Compound & Space group & Case & Theory & Remark & Theoretical smallest valence-to-conduction band gap at the same k-point [eV] & experimental value \\
\hline
Cs2AgRhF6 & Fm-3m, #225 & (110) slab, thickness t = 6.2 Å & r2SCAN & - & 1.522 & - \\
Sc5Ga2N7 & C2/m & (001) surface, 13.7 Å film & TASK & - & 1.900 & - \\
IrBiS & Pca21 & - & r2SCAN & - & 1.209 & - \\
Cs2UO4 & I4/mmm & (100) surface, 4.4 Å film & r2SCAN & - & 2.134 & - \\
Tl4InBr5 & I4/m & (100) surface, 20.7 Å film & HSE12s+SOC & - & 2.567 & - \\
RhGaSe3 & P2_1/m, #11 & two-dimensional crystal, 2-layer-thick film & sX-LDA & - & 1.493 & - \\
NiSiP2 & P3m1, #156 & (11-20) slab, thickness t = 5.2 Å & HSE06 & doubtful & 0.639 & - \\
Li3TaO4 & C2/m & - & HISS+SOC & - & 5.199 & Li3TaO4 (alloy, Fm-3m): smallest direct gap = 4.95 eV (diffuse reflectance) \\
KSnH & Ama2, #40 & - & PBEsol & - & 0.367 & - \\
ordered Ga0.4Al0.6N & C2/m, #12 & (100) slab, thickness t = 9.8 Å & PBEsol & - & 2.317 & Ga0.4Al0.6N (alloy, P63mc): band gap = 5.0 eV (film, 10 K, band-edge photoluminescence peak) \\
Sr4PbSe5 & I4/m, #87 & (100) slab, thickness t = 9.8 Å & HISS+SOC & - & 2.228 & - \\
RaTe & Fm-3m, #225 & (110) slab, thickness t = 12.6 Å & HSE06 & - & 2.038 & - \\